* Ti4C2SbP (P-6m2): r²SCAN (remark: metallic, and in good metals electrons carry most of the heat) electronic thermal conductivity by Wiedemann Franz at 300 K 13 W/(m K), bulk over shear modulus 1.77, longitudinal sound speed 7.24 km/s, transverse sound speed 4.11 km/s, mean sound speed 4.57 km/s, Debye temperature 568 K, minimum lattice thermal conductivity 1.5 W/(m K)
* tetragonal B₄DyRu₄ (I4₁/acd): r²SCAN (remark: metallic, and in good metals electrons carry most of the heat) electronic thermal conductivity by Wiedemann Franz at 300 K (PBEsol) 5.0 W/(m K), bulk over shear modulus 2.24, longitudinal sound speed 6.51 km/s, transverse sound speed 3.44 km/s, mean sound speed 3.85 km/s, Debye temperature 507 K, minimum lattice thermal conductivity 1.5 W/(m K)
* tetragonal Ir₄PSi (P4/mmm): r²SCAN (remark: metallic, and in good metals electrons carry most of the heat) electronic thermal conductivity by Wiedemann Franz at 300 K 110 W/(m K), bulk over shear modulus 3.51, longitudinal sound speed 5.01 km/s, transverse sound speed 2.28 km/s, mean sound speed 2.57 km/s, Debye temperature 314 K, minimum lattice thermal conductivity 0.90 W/(m K)
* VMo2 (I4/mmm): r²SCAN (remark: metallic, and in good metals electrons carry most of the heat) electronic thermal conductivity by Wiedemann Franz at 300 K 150 W/(m K), bulk over shear modulus 2.42, longitudinal sound speed 6.52 km/s, transverse sound speed 3.36 km/s, mean sound speed 3.76 km/s, Debye temperature 457 K, minimum lattice thermal conductivity 1.2 W/(m K)
* tetragonal HfNiRhZn (I4̄m2): r²SCAN (remark: metallic, and in good metals electrons carry most of the heat) electronic thermal conductivity by Wiedemann Franz at 300 K 61 W/(m K), bulk over shear modulus 2.71, longitudinal sound speed 4.83 km/s, transverse sound speed 2.40 km/s, mean sound speed 2.70 km/s, Debye temperature 330 K, minimum lattice thermal conductivity 0.91 W/(m K)
* ThCr2Si2-type Co₂ScSi₂: r²SCAN (remark: metallic, and in good metals electrons carry most of the heat) electronic thermal conductivity by Wiedemann Franz at 300 K 53 W/(m K), bulk over shear modulus 1.63, longitudinal sound speed 7.58 km/s, transverse sound speed 4.41 km/s, mean sound speed 4.89 km/s, Debye temperature 613 K, minimum lattice thermal conductivity 1.6 W/(m K)
* hexagonal Rh₂SiY (P6₃/mmc): r²SCAN (remark: metallic, and in good metals electrons carry most of the heat) electronic thermal conductivity by Wiedemann Franz at 300 K 20 W/(m K), bulk over shear modulus 2.17, longitudinal sound speed 5.78 km/s, transverse sound speed 3.09 km/s, mean sound speed 3.45 km/s, Debye temperature 403 K, minimum lattice thermal conductivity 1.0 W/(m K)
* hexagonal Co₃Pd (P6₃/mmc): r²SCAN (remark: metallic, and in good metals electrons carry most of the heat) electronic thermal conductivity by Wiedemann Franz at 300 K (PBEsol) 260 W/(m K), bulk over shear modulus 2.60, longitudinal sound speed 5.59 km/s, transverse sound speed 2.82 km/s, mean sound speed 3.16 km/s, Debye temperature 412 K, minimum lattice thermal conductivity 1.2 W/(m K)
* MoP (Pnma): r²SCAN (remark: metallic, and in good metals electrons carry most of the heat) electronic thermal conductivity by Wiedemann Franz at 300 K 17 W/(m K), bulk over shear modulus 1.69, longitudinal sound speed 7.07 km/s, transverse sound speed 4.07 km/s, mean sound speed 4.52 km/s, Debye temperature 551 K, minimum lattice thermal conductivity 1.4 W/(m K) [experimental value: MoP (hexagonal WC-type, P-6m2): Debye temperature 573 K (single crystal, calorimetric, specific heat)]
* Ba3Mg3In8 (Immm): r²SCAN (remark: metallic, and in good metals electrons carry most of the heat) electronic thermal conductivity by Wiedemann Franz at 300 K 19 W/(m K), bulk over shear modulus 1.46, longitudinal sound speed 3.59 km/s, transverse sound speed 2.15 km/s, mean sound speed 2.38 km/s, Debye temperature 230 K, minimum lattice thermal conductivity 0.46 W/(m K)
* tetragonal AuBaMg (P4/nmm): r²SCAN (remark: metallic, and in good metals electrons carry most of the heat) electronic thermal conductivity by Wiedemann Franz at 300 K 24 W/(m K), bulk over shear modulus 2.06, longitudinal sound speed 2.16 km/s, transverse sound speed 1.17 km/s, mean sound speed 1.31 km/s, Debye temperature 125 K, minimum lattice thermal conductivity 0.26 W/(m K)
* Sc2GaAs (Cmcm): r²SCAN (remark: metallic, and in good metals electrons carry most of the heat) electronic thermal conductivity by Wiedemann Franz at 300 K (PBEsol) 19 W/(m K), bulk over shear modulus 1.58, longitudinal sound speed 5.70 km/s, transverse sound speed 3.34 km/s, mean sound speed 3.70 km/s, Debye temperature 403 K, minimum lattice thermal conductivity 0.92 W/(m K)
* YRhZn (Cmcm): r²SCAN (remark: metallic, and in good metals electrons carry most of the heat) electronic thermal conductivity by Wiedemann Franz at 300 K 29 W/(m K), bulk over shear modulus 2.72, longitudinal sound speed 4.66 km/s, transverse sound speed 2.31 km/s, mean sound speed 2.60 km/s, Debye temperature 291 K, minimum lattice thermal conductivity 0.73 W/(m K)
* tetragonal HfN₂Ti (P4/mmm): r²SCAN (remark: metallic, and in good metals electrons carry most of the heat) electronic thermal conductivity by Wiedemann Franz at 300 K 31 W/(m K), bulk over shear modulus 1.56, longitudinal sound speed 7.28 km/s, transverse sound speed 4.28 km/s, mean sound speed 4.74 km/s, Debye temperature 642 K, minimum lattice thermal conductivity 1.8 W/(m K)
* cubic C₄HfTi₃ (Pm3̄m): r²SCAN (remark: metallic, and in good metals electrons carry most of the heat) electronic thermal conductivity by Wiedemann Franz at 300 K 44 W/(m K), bulk over shear modulus 1.34, longitudinal sound speed 8.43 km/s, transverse sound speed 5.16 km/s, mean sound speed 5.70 km/s, Debye temperature 768 K, minimum lattice thermal conductivity 2.1 W/(m K)
* Hf6PtAl2 (P-62m): r²SCAN (remark: metallic, and in good metals electrons carry most of the heat) electronic thermal conductivity by Wiedemann Franz at 300 K (PBEsol + spin-orbit coupling) 7.1 W/(m K), bulk over shear modulus 1.84, longitudinal sound speed 4.31 km/s, transverse sound speed 2.42 km/s, mean sound speed 2.69 km/s, Debye temperature 295 K, minimum lattice thermal conductivity 0.69 W/(m K)